- A15 GaMo3, under uniaxial strain of +1.5% in the [001] direction: r2SCAN meta-GGA density 9.757 g/cm³, mean distance to the nearest neighbour 2.545 Å, shortest distance from Mo to its first shell of neighbours 2.458 Å, longest distance from Mo to its first shell of neighbours 3.055 Å, mean transverse strain -0.343 %
- SrGa2 (space group P6/mmm): DFT (PBEsol) lattice constant a 4.291 Å, lattice constant c 4.712 Å, density 5.018 g/cm³, mean distance to the nearest neighbour 2.791 Å; vs experimental value: a = 4.348, c = 4.736 Å (Guinier powder XRD)
- monoclinic InN6Sc2Y3 (space group Cm, monoclinic), [100]–[010] shear strain: +1.5%: DFT (PBEsol) energy relative to the unstrained cell 0.966 meV/atom, shear stress 1.582 GPa
- trigonal HfN3TiZr (space group P-3m1, trigonal), ordering with P-3m1 symmetry, 0% of pairs unlike: DFT (PBEsol) volume 10.8 Å³/atom
- tetragonal SiTeZr (space group P4/nmm, tetragonal), under uniaxial strain of -2% in the [110] direction: HSE06 hybrid DFT calculated band gap 0.00 eV
- Ge2As2Te5 (space group P-3m1), +2.4% biaxial strain in the (0001) plane: rVV10 volume 29.7 Å³/atom
- In2SeS (space group P63mc), at 4 GPa: GW (G0W0@PBE) calculated band gap 1.46 eV
- tetragonal O4OsSrZn (space group I4mm, tetragonal): DFT (PBEsol) lattice constant a 3.779 Å, lattice constant c 12.55 Å, density 7.546 g/cm³, mean distance to the nearest neighbour 1.981 Å
- Na2NiF6 (space group Fm-3m): PET-OMat-S (machine-learned potential) shear modulus (Hill average) 12.61 GPa, Young's modulus (Hill average) 33.08 GPa, elastic constant C11 42.79 GPa, elastic constant C12 22.59 GPa, elastic constant C44 14.63 GPa, Poisson's ratio (Hill average) 0.312
- Li8Te3O (space group Pm-3m): DFT (PBE) hole mass (harmonic mean over directions) 0.632 m_e
- trigonal ordered MoSe1.5Te0.5 (space group P3m1, trigonal): DFT-LDA (remark: doubtful: it includes the strain energy of another functional's geometry) energy of formation -0.60 eV/atom
- tetragonal BaO6PbSn2 (space group P4/mmm, tetragonal), +1% [001] uniaxial strain, lateral dimensions fixed: r2SCAN meta-GGA energy relative to the unstrained cell 1.050 meV/atom, uniaxial stress, positive in tension 2.862 GPa
- α-LiAlO2 (space group R-3m), +0.75% biaxial strain in the (0001) plane: rigid-ion Morse (force field) energy relative to the unstrained cell 1.433 meV/atom, mean in-plane stress, positive in tension 3.803 GPa
- zinc-blende GaP (space group F-43m), on the lattice of AlP: r2SCAN meta-GGA mean distance to the nearest neighbour 2.370 Å, mean distance from the Ga site to its 4 nearest neighbours 2.370 Å
- orthorhombic Al2InN4Sc (space group Ama2, orthorhombic): DFT (PBEsol) volume 12.5 Å³/atom
- monoclinic MgSeTe2Zn2 (space group Cm, monoclinic): MACE-MPA-0 (machine-learned potential) lowest optical phonon at the zone centre (negative if imaginary) 38.66 cm⁻¹
- ZrNBr, sheet: DFT (PBEsol) mean electron mass 0.58 m_e
- rhombohedral I2NaO8Rb (space group R-3m, rhombohedral): PBE0@PBE calculated band gap 5.14 eV
- VGe3 (space group Pm-3n), +0.75% uniaxial strain along [111]: DFT (PBE) net moment 0.39 μB/atom
- monoclinic CoNi2PtSi4 (space group Pm, monoclinic), +1% equibiaxial strain in (001): DFT (PBEsol) volume 12.6 Å³/atom
- monoclinic S2Se3TeZn6 (space group Cm, monoclinic), under uniaxial strain of -2.4% in the [010] direction: Stillinger-Weber (force field) energy relative to the unstrained cell 3.977 meV/atom, uniaxial stress, positive in tension -2.311 GPa
- TiMo (space group Pm-3m): DFT (PBE) density of states at the Fermi level 1.909 states/eV per atom, mean Fermi velocity 4.093 10⁵ m/s, energy relative to the Cmmm structure 46.48 meV/atom
- orthorhombic C2GeSn2 (space group Imm2, orthorhombic): DFT-LDA volume 16.9 Å³/atom
- tetragonal B2CNi2Pr (space group I4/mmm, tetragonal): DFT (PBEsol) net moment 0.35 μB/atom
- SSeSn, sheet, strained +1.5% along both in-plane axes: DFT (PBEsol) ionization energy 6.41 eV
- rhombohedral ordered In0.5Ga1.5O3 (space group R3, rhombohedral), +1.5% equibiaxial strain in (0001): DFT-LDA energy relative to the unstrained cell 5.915 meV/atom, mean in-plane stress, positive in tension 6.422 GPa
- A15 V3Ge (space group Pm-3n): DFT (PBEsol) calculated band gap 0.00 eV; vs experimental value: band gap = 0 eV (A15, a metal, no gap)
- trigonal AsIn2N (space group P3m1, trigonal): PET-MAD-S 1.6 (machine-learned potential) energy of formation -0.01 eV/atom
- CdMg4S3Se2 (space group R3m): r2SCAN meta-GGA energy of formation -1.40 eV/atom
- tetragonal Ba2CuO6Sc2 (space group I4/mmm, tetragonal): MACE-MPA-0 (machine-learned potential) energy of formation -2.51 eV/atom
- PtTe2 (space group P-3m1), at 3 GPa: DFT-LDA density of states within about 0.2 eV of the Fermi level 0.410 states/eV per atom
- SiC (space group P3m1): PET-MAD-S 1.6 (machine-learned potential) volume 10.4 Å³/atom; vs experimental value: SiC (51-layer polytype, R3m): volume = 10.34 Å³/atom (diffraction)